First-principles data

Crystal; Symmetry; System; Functional; Remark; Result; measured
zircon-type lutetium orthovanadate; -; -; DD-PBE0; -; calculated direct band gap 5.096 eV; optical gap = 3.76 eV (at an unstated temperature, by optical absorption, on a single crystal)
rhombohedral Re3ZrS4Te4; R3m, No. 160; -; MS0; doubtful: it includes the strain energy of another functional's geometry; formation enthalpy -0.49 eV per atom; -
hexagonal Sc3CoIn; P63/mmc, No. 194; -; MACE-MPA-0 (machine-learned potential); -; bulk modulus 61 GPa; -
orthorhombic V2MoS8; Cmm2, No. 35; -; r2SCAN; -; volume 27.3 Å³/atom; -
triclinic CuS2O7; P-1, No. 2; cell parameters taken from CdS2O7; r2SCAN; -; largest on-site spin moment 0.743 μ_B; -
MgCr5Se8; F-43m; -; PBEsol; -; "lattice parameter a 10.53 angstrom; crystal density 5.218 g/cc; average distance from each atom to its closest neighbor 2.486 angstrom"; -
tetragonal In2S2Se; I41md, No. 109; -; PBEsol; -; electron band mass 0.25 m_0; -
h-BN; P63/mmc; -; rev-vdW-DF2; -; electron band mass 0.52 m_0; -
orthorhombic B3AlN3As; Pmm2, No. 25; -; SCAN+rVV10; -; formation enthalpy -0.75 eV per atom; -
tetragonal Mn2Ru3Pt2Ni3; P4/mmm, No. 123; -; r2SCAN; doubtful; bulk modulus 219 GPa; -
trigonal ordered Sc2Ni3Si0.5Ge0.5; P-3m1, No. 164; [11-20] axis strained uniaxially by +1.6%; r2SCAN; -; "density of states within about 0.4 eV of the Fermi energy 0.574 states/eV per atom; energy relative to the unstrained structure 2.572 meV/atom; tension-positive uniaxial stress 3.639 GPa"; -
orthorhombic Sc2IrCoGa4; Amm2, No. 38; -; PBEsol; -; volume 15.9 Å³/atom; -
cubic IrCu; Pm-3m, No. 221; -; HSE06; -; "density of states within about 0.2 eV of the Fermi energy 0.428 states/eV per atom; spin polarization near EF -29.75 %; G_VRH 77.82 GPa; Young's modulus E in the Hill approximation 211.2 GPa; elastic stiffness coefficient c11 267.1 GPa; elastic stiffness coefficient c12 234.7 GPa"; -
Ge2H4O2SSe; Pc; -; optB88-vdW; -; calculated bandgap 2.22 eV; -
tetragonal Ta4MoFe3; I4/mmm, No. 139; -; r2SCAN; doubtful: it includes the strain energy of another functional's geometry; formation enthalpy -0.04 eV per atom; -
C16H11BrO; P1; -; LDA; -; calculated bandgap 2.13 eV; -
Sr2TiBiO6; R-3; -; PBEsol; -; density of states within about 0.2 eV of the Fermi energy 0.237 states/eV per atom; -
orthorhombic CuSnAgIn; Pmm2, No. 25; -; r2SCAN; doubtful: it includes the strain energy of another functional's geometry; formation enthalpy 0.16 eV per atom; -
rhombohedral PbOsF6; R-3m, No. 166; -; r2SCAN; -; largest on-site spin moment 1.202 μ_B; -
monoclinic C8H2Cl4O4; C2/m, No. 12; -; DD-r2SCANH; -; calculated bandgap 6.34 eV; -
cubic perovskite AgNiF3; -; -; r2SCAN; -; formation enthalpy -1.81 eV per atom; -
orthorhombic Ba2LaAcO4Cl2; Amm2, No. 38; -; TASK; doubtful; electron band mass 1.00 m_0; -
triclinic CaScMg4Cu4; P-1, No. 2; -; HSE12s; -; volume 20.6 Å³/atom; -
TaTi2S2Se4; Cm; -1% biaxial strain in the (001) plane; rVV10; -; "density of states within about 0.2 eV of the Fermi energy 0.462 states/eV per atom; energy relative to the unstrained structure 1.804 meV/atom; ⟨σ∥⟩ (tension positive) -1.379 GPa"; -
orthorhombic octasulfur monoxide (S8O); Pca21, No. 29; under 2 GPa; rev-vdW-DF2; -; calculated bandgap 1.85 eV; -
tetragonal La2MnZnAs2S2; P-4m2, No. 115; (100) biaxial strain, ε = +1%; MVS; -; total magnetic moment per atom 0.00 μ_B/atom; -
zinc blende cadmium selenide; -; -; rSCAN; -; calculated direct band gap 1.010 eV; band gap = 1.7 eV (sphalerite, 300 K, direct)
anatase-type tin dioxide; -; -; HSE06; -; calculated direct band gap 3.937 eV; SnO2 (tetragonal, P42/mnm): band gap = 3.6 eV
ZrTaSn2S8; P2/m; +2.4% biaxial strain in the (100) plane; SCAN+rVV10; -; volume 23.3 Å³/atom; -
tetragonal CrCo5; P4/mmm, No. 123; -; MEAM (force field); -; bulk modulus 195 GPa; -
orthorhombic NbMoWReSe8; Pmm2, No. 25; (010) biaxial strain, ε = +1.5%; HSE12; -; calculated bandgap 0.00 eV; -
hexagonal Sc4InSnC2; P-6m2, No. 187; -; HSE06; -; softest optical mode frequency at q = 0 (negative if unstable) 61.26 1/cm; -